crystal	symmetry	case	functional	remark	calculated E_gap [eV]	experiment
ZrSi3O8	Fmm2	ε_biax = +3% in the (100) plane	AM05	-	4.8	-
α-LiMgP	-	under uniaxial strain of +1% in the [110] direction	HSE06@PBE	-	2.2	unstrained LiMgP (F-43m): band gap 2.43 eV (optical)
boron subphosphide (B6P)	R-3m	-	RPBE+D3	-	2.5	band gap 3.4 eV (rhombohedral, 298 K, indirect)
InGaP2	P3m1	-	DFT (PBE)	-	0.6	InGaP2 (phase not stated): band gap 1.83 eV (p-type)
Ba2ZrTiO6	Pmm2	at 6 GPa	HSE06 hybrid DFT	-	3.9	Ba2ZrTiO6 (alloy, Pm-3m) at ambient pressure: band gap 3.3 eV (diffuse reflectance)
1T-SnSe2	P-3m1	+6.75% shear strain between [11-20] and [1-100]	PBE+D3(BJ)	doubtful: the gap is so narrow that the bands may be crossed or inverted	0.1	unstrained SnSe2 (1T layered hexagonal (trigonal), P-3m1): band gap 1.0 eV (optical absorption)
Si2GeO6	C222	at 5 GPa	PBEsol+D3	-	4.8	-
Cd3ZnTe4	P-43m	-	DFT (PBEsol)	-	0.7	-
CdI2-type nickel dioxide	-	ε_biax = -0.75% in the (0001) plane	r2SCAN+rVV10	-	1.3	-
Li6NBr3	I4/m	initial structure: I4/m	GW (G0W0@PBE)	-	3.7	-
nickel oxide (NiO)	P42/mmc	lattice fixed to that of CuO	DFT-LDA	-	0.0	unstrained NiO (rock salt, Fm-3m): band gap 3.7 eV
Cd3ZnSe4	P3m1	under uniaxial strain of +3% in the [11-20] direction	PW91	-	0.6	-
CdCoO2	P4/mmm	-	revTPSS	not the ground state	0.0	-
hexagonal boron nitride	-	at 3 GPa	GLLB-SC	-	5.9	BN (hexagonal, P63/mmc) at ambient pressure: band gap 6.4 eV (approximate)
La2GeBr2	R-3m	-	rev-vdW-DF2	-	0.4	-
RbAlO2	Fd-3m	-0.8% biaxial strain in the (111) plane	DFT (PBEsol)	-	3.3	-
ZnSnS2	P4mm	-	DFT (PBEsol)	-	0.0	-
Hg7SSe6	Imm2	-	PBE0	-	0.2	-
LaY3O6	R3	-	r2SCAN meta-GGA	-	4.8	-
rhombohedral lanthanum manganite	-	-	r2SCAN meta-GGA	-	0.0	LaMnO3 (Pnma): band gap 1.1 eV (approximate, p-type)
LaLuAl2O6	P-3m1	at 9 GPa	PBE0@PBE	-	6.4	-
InGaO3	R32	-	DFT (PBEsol)	-	1.6	InGaO3 (β-Ga2O3 type, C2/m): band gap 3.3 eV (approximate)
HfPtS2Se2	P3m1	under uniaxial strain of -1% in the [1-100] direction	r2SCAN+D3(BJ)	-	0.7	-
MgSnS2	P4mm	-	PW91	-	0.7	-